Simulation summary

PBEsol run on Ge4 Hf1 Mo1 (C2/m) finished: lowest zone-center optical phonon frequency (negative if imaginary) = 127.4 cm^-1
PBEsol run on Hf2CrIn (P4/mmm), +1.6% uniaxial strain along [100] (remark: doubtful: differences from other cells or methods may come from unequal k-meshes, smearings or other settings) finished: lowest zone-center optical phonon frequency (negative if imaginary) = 84.53 cm^-1
SOGGA run on vanadium aluminum carbide MAX phase, -3% strain applied along the [112̄0] axis finished: lowest zone-center optical phonon frequency (negative if imaginary) = 111.0 cm^-1
r²SCAN+D3(BJ) run on Hf2 S10 Sn3 (P3̄m1), +3.6% shear deformation between [112̄0] and [0001] finished: lowest zone-center optical phonon frequency (negative if imaginary) = 10.75 cm^-1
PBEsol run on delafossite ScCuO₂ (R3̄m), -1.2% strain applied along the [0001] axis finished: lowest zone-center optical phonon frequency (negative if imaginary) = 130.0 cm^-1, lattice thermal conductivity at 300 K, averaged over x, y and z = 13.90 W m-1 K-1, basal-plane (⊥ c) lattice thermal conductivity at T = 300 K = 14.19 W m-1 K-1, κL along the c axis at 300 K = 13.31 W m-1 K-1, isotopically pure lattice thermal conductivity κ_pure at 300 K, averaged over x, y and z = 14.05 W m-1 K-1
PBEsol run on Ca1 La1 Ni2 Si4 (Amm2) finished: lowest zone-center optical phonon frequency (negative if imaginary) = 120.0 cm^-1
HSE06 run on stannite CuZn₂InS₄ (I4̄2m) finished: lowest zone-center optical phonon frequency (negative if imaginary) = 82.55 cm^-1
PET-OMat-S+D3(BJ) (machine-learned potential) run on In2 N4 Sn1 Zn1 (I4̄) finished: lowest zone-center optical phonon frequency (negative if imaginary) = 122.6 cm^-1
r2SCAN run on Ga4 P3 Sb1 (I4̄2m) finished: lowest zone-center optical phonon frequency (negative if imaginary) = 88.68 cm^-1, lattice thermal conductivity at 300 K, averaged over x, y and z = 36.93 W m-1 K-1, basal-plane (⊥ c) lattice thermal conductivity at T = 300 K = 38.53 W m-1 K-1, κL along the c axis at 300 K = 33.73 W m-1 K-1, isotopically pure lattice thermal conductivity κ_pure at 300 K, averaged over x, y and z = 39.15 W m-1 K-1
HSE06 run on Ga3 In1 P4 (Pm), at a pressure of 1.5 GPa finished: lowest zone-center optical phonon frequency (negative if imaginary) = 61.92 cm^-1
PBEsol run on Al1 F6 Rh1 (R3̄), -3% strain applied along the [11̄00] axis finished: lowest zone-center optical phonon frequency (negative if imaginary) = 164.8 cm^-1, ⟨ε∞⟩ = 2.980, polarization-averaged long-wavelength refractive index = 1.726
r2SCAN run on CdSe (cadmium selenide) (Fm3̄m), +1.2% biaxial strain parallel to (110) finished: lowest zone-center optical phonon frequency (negative if imaginary) = 70.47 cm^-1
HSE06 run on Ba1 Co2 F6 (P3̄1m), +2.4% strain applied along the [112̄0] axis finished: lowest zone-center optical phonon frequency (negative if imaginary) = 81.88 cm^-1
PBEsol run on Cs1 K1 Na2 Te2 (P3̄m1) finished: lowest zone-center optical phonon frequency (negative if imaginary) = 42.77 cm^-1, ⟨ε∞⟩ = 4.441, polarization-averaged long-wavelength refractive index = 2.107
r2SCAN run on Ir1 Nb5 (Cmmm), same cell size and shape as V₅Ir finished: lowest zone-center optical phonon frequency (negative if imaginary) = 162.1 cm^-1
PBEsol run on MgTa₂O₆ (magnesium tantalate) (C2/m) finished: lowest zone-center optical phonon frequency (negative if imaginary) = -93.80 cm^-1, ⟨ε∞⟩ = 4.162, polarization-averaged long-wavelength refractive index = 2.040; vs measured: MgTa2O6 (P42/mnm): refractive index 2.07 (in the basal plane, direct focusing in a polarizing microscope)
LDA run on SrCa2SSe2 (Immm), -3.6% biaxial strain in the (001) plane finished: lowest zone-center optical phonon frequency (negative if imaginary) = 113.0 cm^-1
PBEsol run on Ag2 Ba1 Ga2 Sr1 (P3̄m1) finished: lowest zone-center optical phonon frequency (negative if imaginary) = 62.20 cm^-1
PBEsol run on Mo1 Sn1 W1 (I4/mmm), +0.5% biaxial strain parallel to (001) finished: lowest zone-center optical phonon frequency (negative if imaginary) = 62.25 cm^-1
PET-OMat-S (machine-learned potential) run on As4 Be2 Ge1 Sn1 (I4̄), (001) in-plane biaxial strain of +2%, no out-of-plane cell relaxation finished: lowest zone-center optical phonon frequency (negative if imaginary) = 88.19 cm^-1
r2SCAN run on MgCd2ZnSe4 (Amm2) finished: lowest zone-center optical phonon frequency (negative if imaginary) = 36.93 cm^-1, lattice thermal conductivity at 300 K, averaged over x, y and z = 6.206 W m-1 K-1, isotopically pure lattice thermal conductivity κ_pure at 300 K, averaged over x, y and z = 6.359 W m-1 K-1
PBEsol run on Ca2 Cu1 Ge2 Ni1 (P4̄m2) finished: lowest zone-center optical phonon frequency (negative if imaginary) = 72.95 cm^-1, ab-plane electron-phonon resistivity at 300 K = 20.70 μΩ-cm, c-axis resistivity due to electron-phonon scattering at 300 K = 84.19 μΩ-cm, λep = 0.377, electron mean free path at 300 K = 5.866 nm
PBEsol run on Al2 As1 Ga1 P2 (I4̄m2), +1.5% strain applied along the [110] axis finished: lowest zone-center optical phonon frequency (negative if imaginary) = 90.64 cm^-1, lattice thermal conductivity at 300 K, averaged over x, y and z = 36.86 W m-1 K-1, basal-plane (⊥ c) lattice thermal conductivity at T = 300 K = 41.51 W m-1 K-1, isotopically pure lattice thermal conductivity κ_pure at 300 K, averaged over x, y and z = 37.59 W m-1 K-1
PBEsol run on NaHTe (C2) finished: lowest zone-center optical phonon frequency (negative if imaginary) = 33.46 cm^-1, ⟨ε∞⟩ = 3.341, polarization-averaged long-wavelength refractive index = 1.828